{"compound": "wurtzite ZnO", "space_group": "No. 186", "method": "PBEsol", "a-axis lattice constant [Å]": 3.237, "unit cell dimension c [Å]": 5.225, "calculated density [g cm⁻³]": 5.698, "average nearest-neighbor distance ⟨dNN⟩ [Å]": 1.973, "shortest Zn–neighbor distance in the first coordination shell [Å]": 1.973, "longest Zn bond length in the first coordination shell [Å]": 1.980, "measured": "a = 3.25, c = 5.21 Å (wurtzite, 300 K), density 5.61 g/cm³ (bulk)"}
{"compound": "SbFeO3", "space_group": "No. 99", "method": "rev-vdW-DF2", "net magnetic moment μ [μB per atom]": 0.00}
{"compound": "Sn3S4Se2", "space_group": "No. 8", "method": "LDA", "remark": "doubtful", "electron band mass [m0]": 0.31}
{"compound": "CdZn4S5", "space_group": "No. 160", "method": "PBEsol", "theoretical lowest direct bandgap [eV]": 1.546, "measured": "CdZn4S5 (alloy, F-43m): band gap 3.25 eV (film, 190 nm, optical absorption)"}
{"compound": "WMoS4", "system": "two-dimensional crystal", "method": "PBEsol+SOC", "theoretical lowest direct bandgap [eV]": 1.657}
{"compound": "CdMg3S2Se2", "space_group": "P3m1", "system": "at 8 GPa", "method": "r²SCAN", "single-crystal elastic constant C33 [GPa]": 110.8, "single-crystal elastic constant C44 [GPa]": 9.64}
{"compound": "Y4MgZnS8", "space_group": "No. 216", "system": "under uniaxial strain of +0.75% in the [111] direction", "method": "PBEsol", "energy difference ΔE with respect to the unstrained lattice [meV/atom]": 0.318, "σ_uniaxial (tensile > 0) [GPa]": 0.628}
{"compound": "In3Na5O4", "space_group": "No. 12", "method": "PBE", "average volume per atom [Å³ per atom]": 18.7}
{"compound": "TlGaTe2", "system": "two-dimensional crystal", "method": "PBE+D3", "remark": "doubtful", "valence band maximum below the vacuum level [eV]": 4.78}
{"compound": "Li2TaNbO6", "space_group": "No. 38", "method": "PBEsol", "hole effective mass (harmonic mean over directions) [m0]": 3.211, "Hill-averaged shear modulus GH [GPa]": 15.21, "E_VRH [GPa]": 42.70, "VRH Poisson's ratio": 0.403, "polycrystalline longitudinal elastic wave velocity vl [km s⁻¹]": 4.527}
{"compound": "6H-ZnS", "space_group": "P63mc", "system": "-4.5% biaxial strain in the (0001) plane", "method": "GLLB-SC", "electron band mass [m0]": 0.21, "measured": "unstrained ZnS (hexagonal (C6v)): electron mass 0.28 m_e (single crystal)"}
{"compound": "SnGeSi", "space_group": "No. 156", "method": "HSE06", "theoretical bandgap energy [eV]": 0.00}
{"compound": "Mg3Cr2Si", "space_group": "No. 227", "method": "PBE", "net magnetic moment μ [μB per atom]": 0.78}
{"compound": "Heusler LiAg2Sn", "space_group": "No. 225", "method": "PBEsol", "bulk modulus B0 [GPa]": 75}
{"compound": "Ni4N", "space_group": "No. 215", "system": "(001) in-plane biaxial strain of +2%", "method": "PBEsol", "calculated density [g cm⁻³]": 8.003, "average nearest-neighbor distance ⟨dNN⟩ [Å]": 1.736, "shortest N–neighbor distance in the first coordination shell [Å]": 1.736, "longest N bond length in the first coordination shell [Å]": 1.736, "lattice strain perpendicular to the (001) planes [%]": -3.811}
{"compound": "MoPt2Ni3Si6", "space_group": "P4mm", "method": "optB88-vdW", "E_form [eV per atom]": -0.33}
{"compound": "InGaAlN3", "space_group": "P3m1", "method": "PET-OMat-S (machine-learned potential)", "Hill-averaged shear modulus GH [GPa]": 84.95, "E_VRH [GPa]": 215.1, "single-crystal elastic constant C11 [GPa]": 269.5, "single-crystal elastic constant C12 [GPa]": 95.92, "single-crystal elastic constant C13 [GPa]": 81.93, "single-crystal elastic constant C33 [GPa]": 320.8}
{"compound": "MoReS2Se2", "space_group": "No. 187", "method": "r2SCAN+D3(BJ)", "a-axis lattice constant [Å]": 3.195, "unit cell dimension c [Å]": 12.69, "calculated density [g cm⁻³]": 7.463, "average nearest-neighbor distance ⟨dNN⟩ [Å]": 2.464, "shortest S–neighbor distance in the first coordination shell [Å]": 2.409, "longest S bond length in the first coordination shell [Å]": 2.409}
{"compound": "Ag3CuCl2Br2", "space_group": "No. 166", "system": "at a pressure of 3 GPa", "method": "LDA", "theoretical bandgap energy [eV]": 0.42}
{"compound": "ZrO2", "space_group": "No. 12", "method": "PET-OMat-S (machine-learned potential)", "average volume per atom [Å³ per atom]": 15.1, "measured": "ZrO2 (P21/c): volume 11.70 Å³/atom (diffraction)"}
{"compound": "InSb3Se2Te4", "space_group": "Cm", "method": "PBE+D3(BJ)", "average volume per atom [Å³ per atom]": 29.3}
{"compound": "Ti2WVSi4", "space_group": "No. 47", "method": "PET-OMAD-S (machine-learned potential)", "E_form [eV per atom]": -0.39}
{"compound": "SiIn", "space_group": "No. 119", "method": "r²SCAN", "electronic density of states near the Fermi level (within about 0.2 eV) [states/eV per atom]": 0.452, "average band velocity magnitude at EF [10⁵ m/s]": 10.48}
{"compound": "Sn7Ge3Si6", "space_group": "No. 6", "method": "LDA", "electronic density of states near the Fermi level (within about 0.4 eV) [states/eV per atom]": 0.150}